{"compound": "AuCu2PS4", "space_group": "I-42m", "method": "LDA", "remark": "doubtful: it includes the strain energy of another functional's geometry", "energy of formation [eV per atom]": -0.28}
{"compound": "Co4N", "space_group": "Pm-3m", "method": "r²SCAN", "net moment [μB per atom]": 1.35}
{"compound": "In4As3P", "space_group": "Cm", "method": "PET-MAD-S 1.6 (machine-learned potential)", "volume [Å³ per atom]": 27.7}
{"compound": "InNbO4", "space_group": "F-43m", "lab value": "InNbO4 (P2/c): volume = 11.96 Å³/atom (diffraction)", "method": "r²SCAN", "volume [Å³ per atom]": 29.5}